compound	space group	system	theory	remark	result	measured
palladium monosilicide	Fm-3m, cubic	at a pressure of 1.5 GPa	DFT-PBEsol	-	average volume per atom 15 A^3/atom	PdSi (Pnma) at ambient pressure: volume 14.51 Å³/atom (diffraction)
AlB4N3P2	Cm, monoclinic	-	rev-vdW-DF2	-	calculated energy gap 0.7 eV	-
La4Y2O9	C2/m	-2.25% biaxial strain in the (100) plane	DFT (r2SCAN)	-	conduction-band effective mass 1.25 m0	-
Ga2NP	P3m1	-	DFT-PBEsol	-	density ρ 4.944 g/cc; mean distance to the closest neighbouring atom 2.075 Å; a-axis length 3.508 Å; unit-cell edge length c 17.43 Å; average P-site bond length (4 nearest neighbors) 2.274 Å	-
GaO8Sc3Zn2	R-3m, rhombohedral	in the Zn2GaAl3O8 lattice	DFT-PBEsol	-	mean distance to the closest neighbouring atom 1.895 Å; average Sc-site bond length (6 nearest neighbors) 2.003 Å	-
InGa4Al3N8	Cm	-	SevenNet-0 (machine-learned potential)	-	average volume per atom 12 A^3/atom	-
ordered Hf0.5Zr0.5S1.5Se0.5	P3m1, trigonal	biaxial ε_∥ = +3.6%, (0001) plane	optB88-vdW	without LO-TO splitting	ω_max(Γ) 301 cm-1	-
ordered Hf0.5Ti0.5N	P-6m2, hexagonal	sheared by +0.75% between the [11-20] and [1-100] axes	DFT-PBEsol	doubtful	average electron speed at the Fermi level 4.355 10⁵ m/s	-
GeInS4Sb	I-4m2, tetragonal	-	SevenNet-l3i5 (machine-learned potential)	-	enthalpy of formation -0.3 eV/atom	-
CdI2-type platinum diselenide	-	biaxial ε_∥ = -2%, (0001) plane	PBE+D3(BJ)	-	ε_zz (z normal to the (0001) plane) 2.980 %	-
ordered Na0.5Li0.5S	P63/mmc, hexagonal	-	DFT (r2SCAN)	-	average volume per atom 19 A^3/atom	-
HfS4W	C2/m, monoclinic	-	optB88-vdW	-	calculated energy gap 0.0 eV	-
AsCuF3Li4	P6/mmm, hexagonal	-	PET-MAD-S 1.6 (machine-learned potential)	-	bulk modulus B 43 GPa	-
Fe2Ni5Pt	P4/mmm, tetragonal	+0.5% uniaxial deformation along [001]	EAM (force field)	-	average volume per atom 11 A^3/atom	-
PdTiSi2	Pmn21	on the lattice of PdNiSi2	DFT-PBEsol	-	calculated energy gap 0.0 eV	-
ordered In0.25Ga0.25Al0.5N	I-4, tetragonal	-1.2% uniaxial deformation along [100]	r2SCAN+D3(BJ)-ATM	-	lowest Γ-point phonon frequency excluding acoustic modes (imaginary reported as negative) 181.6 cm-1; average high-frequency dielectric constant 5.160; mean long-wavelength refractive index 2.272	-